Computed values

| formula | symmetry | case | theory | remark | result | experiment |
|---|---|---|---|---|---|---|
| AlScYN3 | No. 12 | - | SCAN | - | directionally averaged hole effective mass (harmonic mean) 0.423 m_e | - |
| willemite-II trisilicon tetranitride | - | +1.5% biaxial strain parallel to (111) | PBE | without LO-TO splitting | highest Γ-point phonon frequency 883 cm-1 | unstrained Si3N4 (P63/m): highest zone-centre phonon 1047 cm⁻¹ (Raman) |
| ZnCd2MgS4 | No. 156 | - | PBEsol | - | electron effective mass m* 0.17 m_e | - |
| ZrBeSi | P63/mmc | -2% biaxial strain in the (11-20) plane | PET-MAD-S 1.6 (machine-learned potential) | - | mean atomic volume 14.1 Å^3/atom | - |
| TiWO5 | I4mm | - | PBE | - | computed VBM–CBM gap 0.76 eV | - |
| NiMnH4 | No. 123 | - | vdW-DF2 | - | average DOS within approximately ±0.4 eV of the Fermi level 0.304 states/eV per atom | - |
| HfZr3O8 | Amm2 | - | PBE | - | mean atomic volume 11.5 Å^3/atom | - |
| Ti7HfSi8 | No. 8 | ε_[010] = -0.8%, uniaxial | LDA | - | mean atomic volume 14.5 Å^3/atom | - |
| CuAuLa2Se4 | No. 28 | under biaxial strain of -3.6% in the (001) plane, other dimensions fixed | PBEsol | - | directionally averaged hole effective mass (harmonic mean) 0.766 m_e; energy relative to the unstrained structure 28.72 meV/atom; ⟨σ∥⟩ (tension positive) -5.936 GPa | - |
| rock-salt tin antimonide | No. 225 | - | PBE | - | K0 52 GPa | - |
| HgCdSSe | No. 156 | - | PBEsol | - | mean atomic volume 26.8 Å^3/atom | - |
| AlBN2 | No. 156 | - | PBE | - | G_VRH 142.8 GPa; polycrystalline Young's modulus (Hill) 358.5 GPa; C11 426.3 GPa; C12 167.8 GPa; C13 92.23 GPa | - |